{"formula": "3R-AgInO2", "xc": "DFT-HSE06", "calculated smallest direct band-gap energy Eg,dir [eV]": 2.56, "observed": "smallest direct gap = 3.0 eV (3-layer polytype, powder, diffuse reflectance)"}